{"compound": "Zn2Be3Si5N10", "space_group": "Pc", "method": "HSE06 hybrid DFT", "enthalpy of formation [eV per atom]": -1.1}
{"compound": "ordered CsHg₀.₅Cd₀.₅F₃", "space_group": "No. 225", "method": "r2SCAN meta-GGA", "fully quasi-harmonic mean linear thermal expansivity at T = 300 K computed with r2SCAN [ppm/K]": 14.5, "r²SCAN fraction of the positive part of CTE(300 K) compensated by modes with γi < 0 [%]": 6, "high-temperature limit of αK_T calculated with r²SCAN [MPa/K]": 2.55}
{"compound": "CaTmS₂", "space_group": "No. 227", "system": "(100) surface", "method": "r2SCAN meta-GGA", "E_vac − EF [eV]": 1.9}
{"compound": "stishovite (SiO2)", "space_group": "P42/mnm", "method": "HSE06 hybrid DFT", "calculated Eg [eV]": 7.8, "experiment": "optical gap = 8.75 eV (single crystal, 290 K, optical absorption threshold)"}
{"compound": "Y2TiN3", "space_group": "P63/mmc", "method": "r2SCAN meta-GGA", "volumetric mass density [g cm⁻³]": 5.80, "energy relative to the most stable decomposition products [meV atom⁻¹]": 232, "cohesive energy [eV per atom]": 6.27, "electronic density of states at the Fermi level N(EF) [per eV per atom]": 0.25}
{"compound": "ZnPt₃O₇", "space_group": "No. 148", "system": "temperature: 300, mass of: Pt, mass: 58.7", "method": "Boltzmann equation in r²SCAN, with Pt's mass set to 58.7", "directionally averaged κL at 300 K from the r2SCAN phonon BTE with one element's mass altered [W/(m K)]": 35.63, "r2SCAN Boltzmann-transport lattice thermal conductivity κl along the best-conducting direction at 300 K after mass substitution on one element [W/(m K)]": 49.13, "r2SCAN BTE phonon thermal conductivity κph in the direction of poorest heat conduction at 300 K, with one element assigned a different mass [W/(m K)]": 8.64, "lattice thermal conductivity anisotropy κ_max/κ_min at 300 K with one element's mass changed (BTE, r2SCAN)": 5.69, "mean phonon thermal conductivity of the isotopically pure crystal at 300 K from the Boltzmann transport equation in r2SCAN, with the mass of one element altered [W/(m K)]": 36.40, "r²SCAN BTE mode-averaged phonon linewidth normalized by frequency at 300 K with mass substitution on one element [%]": 0.60}
{"compound": "TiGeSi", "space_group": "No. 15", "method": "phonons alone in r²SCAN, at 300 K", "electron mean free path λ (300 K) [nm]": 10.9, "electron-phonon resistivity ρe-ph at T = 300 K [μΩ·cm]": 13.20}
{"compound": "Li₂InGa₂Si₂As", "space_group": "No. 156", "method": "Meep, on r²SCAN+rVV10 with the gap of HSE06", "wire-grid polarizer extinction ratio at 365 nm [dB]": 60.6, "transmittance of the wire-grid polariser at a wavelength of 365 nm [%]": 57}
{"compound": "Ga2SnS3", "space_group": "P3m1", "method": "r²SCAN+rVV10", "volumetric mass density [g cm⁻³]": 4.08, "energy relative to the most stable decomposition products [meV atom⁻¹]": 57, "cohesive energy [eV per atom]": 3.76}
{"compound": "Sc₃Ta₅B₁₈", "space_group": "No. 155", "method": "r2SCAN meta-GGA", "enthalpy of formation [eV per atom]": -0.8}
{"compound": "CsAlSe₂", "space_group": "No. 15", "method": "r2SCAN meta-GGA", "ε_elec from r2SCAN": 3.63}
{"compound": "BeAlB₄", "space_group": "No. 63", "method": "rev-vdW-DF2", "atomic volume [Å³/atom]": 8}
{"compound": "LiBiSe₂", "space_group": "No. 141", "method": "r²SCAN+rVV10", "atomic volume [Å³/atom]": 24}
{"compound": "ZrSn₃O₈", "space_group": "No. 10", "method": "HSE06 hybrid DFT", "calculated Eg [eV]": 3.4}
{"compound": "Ge₄Mo₃N₉", "space_group": "No. 160", "method": "r²SCAN, for the best-conducting or the mean polarisation", "remark": "above a zero of ε1 at 0.66 eV that is too damped to count", "lowest plasmon excitation energy (polarization-averaged or polarized along the best-conducting direction) [eV]": 22.81}
{"compound": "Y₂Re₂Al", "space_group": "No. 65", "method": "the learned potential PET-MAD, at its own relaxed structure and not DFT's", "MLIP-relaxed volume [Å³/atom]": 22.51, "MLIP formation energy (MLIP-relaxed structures) [eV per atom]": -0.018, "MLIP energy above competing phases (MLIP-relaxed structures) [meV atom⁻¹]": 339}
{"compound": "BiSiSe₃", "space_group": "No. 148", "system": "temperature: 600, bands: hse06, carriers: electrons, doping: 19", "method": "strained cells' stresses (r²SCAN+rVV10)", "longitudinal (P-wave) modulus fed into AMSET [GPa]": 47}
{"compound": "Sr₂Al₂TiGeO₆(BO₃)₂", "space_group": "No. 147", "system": "temperature: 300", "method": "HSE06 hybrid DFT", "phonon thermal conductivity along c at 300 K from Boltzmann transport calculations with the HSE06 hybrid functional [W/(m K)]": 1.82}
{"compound": "HfTaWB₂", "space_group": "No. 38", "method": "r2SCAN meta-GGA", "total magnetic moment per atom [Bohr magnetons per atom]": 0.0}
{"compound": "indium(III) selenide", "space_group": "No. 36", "system": "carriers: electrons", "method": "HSE06 hybrid DFT", "HSE06 electron effective mass along the lightest direction [m0]": 0.36, "maximum eigenvalue of the electron effective mass tensor at the HSE06 level [m0]": 0.41, "assured HSE06 electron DOS effective mass [m0]": 0.52, "n-type Fermi surface complexity factor Nv*K* from HSE06": 2.2, "assured HSE06 conduction-band complexity factor": 1.7, "minimum same-k energy spacing from the lowest conduction band to the next near the conduction band minimum in HSE06 [eV]": 0.30}
{"compound": "CuRhO₂", "space_group": "No. 194", "system": "temperature: 500", "method": "Boltzmann equation in r²SCAN+U", "directionally averaged κL at 500 K (BTE, r2SCAN+U) [W/(m K)]": 39.57, "r2SCAN+U BTE phonon thermal conductivity κph in the direction of poorest heat conduction at 500 K [W/(m K)]": 39.33, "κ_lat anisotropy ratio (max/min) at 500 K from BTE calculations using r2SCAN with a Hubbard U correction": 1.02, "mean phonon Γ/ω at 500 K (r2SCAN+U BTE) [%]": 1.08, "κC/(κP + κC) at T = 500 K (r2SCAN+U phonon BTE) [%]": 0.43}
{"compound": "mercury selenide", "space_group": "No. 62", "method": "HSE06 hybrid DFT", "calculated minimum direct band gap [eV]": 2.13, "experiment": "HgSe (F-43m): band gap = 0.0 eV (zero-gap material)"}
{"compound": "KBaCu₂Sb₂", "space_group": "No. 58", "method": "Ziman's formula (on r²SCAN's electron-phonon coupling, with PBEsol's spin-orbit correction)", "r2SCAN phonon-limited temperature coefficient of resistivity α at 300 K with any correction for spin-orbit coupling [% per K]": 0.354}
{"compound": "K₄Li₂WNiAs₄", "space_group": "No. 23", "method": "HSE06 hybrid DFT", "calculated Eg [eV]": 0.8}
{"compound": "BaPd₅Sb₄", "space_group": "No. 12", "system": "(001) surface", "method": "r2SCAN meta-GGA", "surface energy γ [J m⁻²]": 0.4}
{"compound": "BeInAsTe", "space_group": "No. 160", "method": "r²SCAN+rVV10", "calculated Eg [eV]": 0.0}
{"compound": "HgCd2Te2Se", "space_group": "Cmc21", "method": "HSE06 hybrid DFT", "calculated minimum direct band gap [eV]": 1.01}
{"compound": "YOF", "space_group": "P21/m", "method": "evGW0", "calculated Eg [eV]": 7.8, "experiment": "YOF (R-3m): band gap = 7.2 eV (powder)"}
{"compound": "SrRu2O6", "space_group": "P-31m", "system": "start: r²SCAN", "method": "G₀W₀@r²SCAN", "Eg (G0W0/r2SCAN) [eV]": 1.61, "spin-conserving Eg^dir (G0W0/r²SCAN) [eV]": 1.75, "CBM exchange splitting ΔEex (G₀W₀/r²SCAN) [eV]": 0.00, "energy separation between the spin-up and spin-down valence band maxima in single-shot GW starting from r2SCAN [eV]": 0.00, "experiment": "band gap = 0.4 eV (single crystal, 10 K, Ru L3 RIXS)"}
{"compound": "ThCoSb", "space_group": "No. 216", "method": "r2SCAN meta-GGA", "atomic volume [Å³/atom]": 23}
{"compound": "Zn6Se7", "space_group": "C2/c", "method": "r²SCAN+rVV10", "total magnetic moment per atom [Bohr magnetons per atom]": 0.0}
{"compound": "PdPt₄Ga₁₂", "space_group": "No. 164", "method": "r2SCAN meta-GGA", "enthalpy of formation [eV per atom]": -0.5}